KSnAs in P63mc / r²SCAN / mean atomic volume 32 Å³ per atom; vs experiment: volume = 31.13 Å³/atom (diffraction)